formula, symmetry, functional, remark, result, expt.
KSi2P3, C2/c, r²SCAN-L, -, V/N 22.4 Å^3/atom, "volume = 22.44 Å³/atom (296 K, diffraction)"
Ba2YCu3O7, Pmmm, MS2, without LO-TO splitting, highest phonon wavenumber at q = 0 (without LO–TO splitting) 586 cm-1, -
calcite-type CoCO3, -, HSE, in its own antiferromagnetic order, magnetic moment per atom 0.00 μB per atom, -
TbInO3, P63cm, r²SCANh, -, a-axis length 6.296 Å; cell length c 12.253 Å, "a = 6.319, c = 12.295 Å (hexagonal YMnO3 type)"
Co3O4, Fd-3m, r²SCAN, the highest of several; with HSE06's ε∞, LO(Γ) frequency 711 cm-1, -
columbite CoNb2O6, -, "r²SCAN+U, with HSE06's ε∞", -, static dielectric constant κ 23.9, "static permittivity = 22 (ceramic, at 6.7 GHz)"
K2Si2O5, Cc, MS2, -, computed band gap Eg 4.84 eV, -
CeRu2Si2, I4/mmm, DFT-LDA, -, a-axis length 4.129 Å; cell length c 9.533 Å, "a = 4.197, c = 9.797 Å (body-centred tetragonal ThCr2Si2 type, diffraction)"